Calculated properties

CaAgAsS4 (I-4), I-4 order with 78% unlike pairs; SCAN (remark: doubtful: it includes the strain energy of another functional's geometry); ΔEf: -0.72 eV/atom
Mg2CdPbSeTe3 (Pm, #6); LDA; theoretical lowest direct band-gap energy E_dir: 1.461 eV
Co2Cu2Ni (P1); HSE06; density of states N(E) averaged over approximately EF ± 0.4 eV: 0.308 states/eV per atom; degree of spin polarisation around EF: -33.85 %; maximum site-projected spin moment: 1.968 μB
SiGeS4 (I-4, #82); LDA; conduction-band effective mass: 1.05 m_0
Ba2UCrO6 (Fm-3m, #225); HSE06; theoretical Eg: 3.83 eV
MnFe3PtNi (Pm, #6); LAK; net spin moment: 2.17 μB per atom
Au2Te2Se (C2/m); LDA (remark: doubtful: the cells may differ in a second way, such as a distortion that only some of them made, so their differences needn't come from the stated change); density of states N(E) averaged over approximately EF ± 0.2 eV: 0.501 states/eV per atom
WB4 (Immm, #71), [100], [010] shear strain component = +3.38%; HSE06; density of states N(E) averaged over approximately EF ± 0.2 eV: 0.063 states/eV per atom; energy relative to the unstrained structure: 9.325 meV per atom; shearing stress: 10.56 GPa
SrRhIrGe2 (I-4m2, #119); vdW-DF-cx; density of states N(E) averaged over approximately EF ± 0.2 eV: 0.283 states/eV per atom
Pd5Ag2Cu2Sn3 (Imm2); HSE06; theoretical Eg: 0.00 eV
Nb5Si3 (I4/mcm), at 4 GPa; r2SCAN+D3(BJ)-ATM; V/N: 15.7 Å³ per atom; vs measured: Nb5Si3 (I4/mcm) at ambient pressure: volume 15.91 Å³/atom (diffraction)
KLiNb2Se6 (R3, #146); AK13 (remark: doubtful); conduction-band effective mass: 2.31 m_0
Cu2PdAuSn2 (P4/nmm); rMS-RPBEl; density of states N(E) averaged over approximately EF ± 0.4 eV: 0.334 states/eV per atom
O2BrF (Cc, #9), at a pressure of 1 GPa; rev-vdW-DF2; theoretical lowest direct band-gap energy E_dir: 2.380 eV
NiAs-type ZrTe (P63/mmc, #194); GGA-PBEsol; bulk elastic modulus: 105 GPa
PbZrO3 (R-3, #148); PET-OMat-S (machine-learned potential); stiffness matrix element C44: 8.90 GPa; Poisson's ratio (Voigt–Reuss–Hill average): 0.269; speed of sound (longitudinal, polycrystalline): 3.150 km/s; polycrystalline transverse sound velocity: 1.770 km/s; θD^el: 222.7 K